Calculated properties

CaNiP2Pd (space group I-4m2), (100) slab, slab thickness = 4.0 Å
functional: MS-B86bl
electron work function: 3.57 eV

1T-titanium ditelluride (space group P-3m1), 2D form, 2-layer slab
functional: r²SCAN+rVV10
electron work function: 5.00 eV
experimental value: TiTe2 (1T-CdI2 type, P-3m1): work function = 5.5 eV ((001) face, very-low-energy electron diffraction)

CrB-type GeY (space group Cmcm), (110) slab, slab thickness = 15.8 Å
functional: r²SCAN
electron work function: 2.31 eV

La3IrAu (space group Cmcm), (110) surface, 11.9 Å film
functional: r²SCAN+SOC
electron work function: 2.80 eV

Hf2S3TaTe3, 2D form
functional: GGA-PBEsol
remark: doubtful
electron work function: 4.63 eV

Pd2Sc2Sn (space group R-3m), (0001) slab, slab thickness = 9.8 Å
functional: LDA
electron work function: 3.26 eV

Pt5Ta (space group Cmmm), (010) slab, slab thickness = 17.7 Å
functional: GGA-PBEsol
electron work function: 5.04 eV

Co3Hf2Zr (space group P4/mmm), (110) slab, slab thickness = 8.8 Å
functional: HSE12s
remark: doubtful
electron work function: 4.00 eV

MgRhY (space group P-62m), (10-10) slab, slab thickness = 6.3 Å
functional: r²SCAN
electron work function: 3.21 eV

AlPRu2 (space group Cmcm), (100) slab, slab thickness = 7.7 Å
functional: r²SCAN+rVV10
electron work function: 4.38 eV

La2MgY (space group C2/m), (100) slab, slab thickness = 5.2 Å
functional: HISS
electron work function: 2.89 eV

CoPd2Sc4Zn (space group R-3m), (10-10) slab, slab thickness = 4.0 Å
functional: AM05
electron work function: 2.49 eV